Simulation summary

Compound, Symmetry, System, Functional, Calculated direct band gap [eV], expt.
AlGaIn2P4, No. 160, "ε_[11-20] = -2.4%, uniaxial", vdW-DF2, 0.740, -
ordered Sc0.5Al0.5N, No. 156, +3% (0001) biaxial strain, GGA-PBEsol, 2.648, -
barium magnesium fluoride, No. 123, -, GW (G₀W₀@PBE), 8.513, BaMgF4 (Cmc21): optical gap 9.5 eV (absorption onset from transmission and excitation spectra)
KHV2O6, No. 146, -, GW (G₀W₀@PBE), 3.952, -
caesium germanium chloride, No. 160, -, WC, 1.227, -
Al4PAs3, Amm2, -0.8% biaxial strain in the (001) plane, HSE, 2.186, -
scandium tantalate, No. 14, -, GW (G₀W₀@PBE), 3.990, -
Al3BN4, No. 156, P = 4 GPa, GW (G₀W₀@PBE), 6.388, -
K2AlBZrO6, R3m, -, PBE0@PBE, 5.889, -
Sc2GeSiO7, No. 8, -, GGA-PBEsol, 4.633, -
zinc silicon nitride, No. 166, -3% (0001) biaxial strain, GW (G₀W₀@PBE), 4.284, -
barium diselenide, No. 139, -, PBE+D3, 1.066, -